rhombohedral ZnBe3Te4 [No. 160] by HSE06 hybrid DFT => theoretical direct band gap 3.27 eV
trigonal ordered In0.5Al0.5S [No. 156] by HSE06 hybrid DFT => theoretical direct band gap 1.71 eV, theoretical fundamental gap including spin–orbit effects 1.36 eV
orthorhombic Ho3GaS6 [No. 36] by HSE06 hybrid DFT (remark: 4f levels left out) => theoretical direct band gap 3.08 eV [measured: band gap 3.03 eV (powder, optical absorption edge)]
CuCd2BO4 [I-42m] by HSE06 hybrid DFT => theoretical direct band gap 1.36 eV, calculated density 6.39 g/cm^3, formation energy with respect to competing phases 154 meV per atom
defect chalcopyrite HgGa2S4 by HSE06 hybrid DFT => theoretical direct band gap 2.66 eV, theoretical fundamental gap including spin–orbit effects 2.63 eV [measured: smallest direct gap 2.85 eV (single crystal, 300 K, approximate, onset of direct transitions, Schottky barrier photosensitivity spectrum), band gap 2.84 eV]
monoclinic MnPt2Se6 [No. 12] by HSE06 hybrid DFT => theoretical direct band gap 0.70 eV, theoretical fundamental gap including spin–orbit effects 0.62 eV
CaFe3Ti4O12 [Im-3] by HSE06 hybrid DFT => theoretical direct band gap 2.21 eV, calculated density 4.75 g/cm^3, formation energy with respect to competing phases 33 meV per atom
orthorhombic Sc2Se2S [No. 70] by HSE06 hybrid DFT => theoretical direct band gap 1.63 eV